First-principles data

1. MnGe₂O₅ (P1̄): r2SCAN (remark: not the ground state) largest spin moment on one atom 4.561 μB
2. CdMn₃Se₂Te₂ (R3m), under 1.5 GPa pressure: r2SCAN (remark: not the ground state) largest spin moment on one atom 4.442 μB
3. Sr₂NiTeO₆ (Immm), up-up-down spin configuration: PBEsol+U largest spin moment on one atom 1.810 μB, energy relative to the parallel start -21.52 meV per Ni atom
4. VPt₃Se₆Te₂ (P3m1), uniaxial strain ∥ [112̄0]: +1%: HSE06+D3(BJ) largest spin moment on one atom 1.929 μB
5. La₂FeRhO₆ (R3̄): PBEsol largest spin moment on one atom 3.737 μB, median energy of the optical transitions 2.320 eV
6. FeNiMn₂O₆ (R3), fixed FeNiTi₂O₆ cell: HSE06 largest spin moment on one atom 3.694 μB
7. EuAgTeF (P4/nmm): PBEsol+SOC largest spin moment on one atom 6.602 μB, largest orbital moment on one atom, in size 0.096 μB
8. BiCrCl₆ (C2), 120° spiral spin structure: HSE06 largest spin moment on one atom 2.782 μB, energy relative to the parallel start -0.760 meV per Cr atom
9. RbKNaCuF₆ (F4̄3m): r2SCAN largest spin moment on one atom 1.159 μB
10. MnReIr8 (P4/m), spins 120° spiral: HSE06 largest spin moment on one atom 3.909 μB
11. NdBi₂O₄Cl (P4/mmm): r2SCAN largest spin moment on one atom 2.676 μB
12. Ag2FeCuP2O8 (P-4), on the lattice of Ag2FeCuAs2O8: HSE06 (remark: doubtful: it relaxed to a cell whose proportions differ from the given one's by over 8%) largest spin moment on one atom 3.570 μB
13. Tl₂MnGeTe₄ (I4̄2m): WC largest spin moment on one atom 4.083 μB
14. MnAl₂TiO₆ (R3): LC-ωPBE (remark: not the ground state) largest spin moment on one atom 4.313 μB
15. SrMnO3 (R-3c), spins alternating (0001) planes: r2SCAN+SOC largest spin moment on one atom 2.650 μB, largest orbital moment on one atom, in size 0.018 μB; vs experimental value: SrMnO3 (cubic, Pm-3m): ordered moment = 2.6 μB (for Mn, 77 K)
16. CaV4O10 (Pmm2), spins alternating (100) planes: HSE06 largest spin moment on one atom 0.988 μB
17. CrSnO₂ (P6₃/mmc), +−+− spin arrangement: LDA largest spin moment on one atom 2.783 μB, energy relative to the parallel start -0.367 meV per Cr atom
18. NiAg₂Cu₄ (R3m): LDA (remark: doubtful) largest spin moment on one atom 0.000 μB
19. Gd3Ni6Ge2 (Im-3m): PBE+U largest spin moment on one atom 6.920 μB
20. Mn3N (P6322): LDA largest spin moment on one atom 2.427 μB
21. HoBi2O4Cl (P4/mmm): LDA+U largest spin moment on one atom 3.928 μB
22. CsVSe₂ (C2/c), spins antiparallel between neighbouring (110) planes: HSE06 (remark: doubtful: a missing or small moment may come from starting with too little spin, or none) largest spin moment on one atom 0.001 μB
23. NiPbF6 (R-3): LDA+U largest spin moment on one atom 1.819 μB
24. C₁₄H₁₆Cu₂N₈S₄ (P1̄), under 2 GPa pressure: HLE16 largest spin moment on one atom 0.329 μB
25. Cu2FeAlO4 (P-3m1), +1% biaxial strain in the (10-10) plane: HSE06 largest spin moment on one atom 1.028 μB
26. Ba₂MnO₃ (P3̄m1), under 4 GPa pressure: HLE17 largest spin moment on one atom 4.626 μB
27. MgMn₂SnO₆ (R3): HSE06 largest spin moment on one atom 4.420 μB
28. MgVF₆ (P4/mmm), P4/mmm configuration, 67% heteroatomic pairs: LDA largest spin moment on one atom 0.899 μB
29. Rb₂MoOCl₅ (I4mm), fixed K₂MoOCl₅ cell: HSE06 largest spin moment on one atom 0.897 μB
30. KGeVCl6 (C2), spins up-up-down-down: SCAN0 largest spin moment on one atom 1.893 μB
31. β-Mn₂V₂O₇, (001)-plane biaxial strain: -1.6%: r2SCAN+SOC largest spin moment on one atom 4.460 μB, largest orbital moment on one atom, in size 0.002 μB; vs experimental value: unstrained Mn2V2O7 (alpha, triclinic, P-1): ordered moment = 5.19 μB (single crystal, for Mn, 4 K, single-crystal neutron diffraction refinement)
32. Sr₃CaNi₄O₈ (Pm): HSE06 largest spin moment on one atom 1.709 μB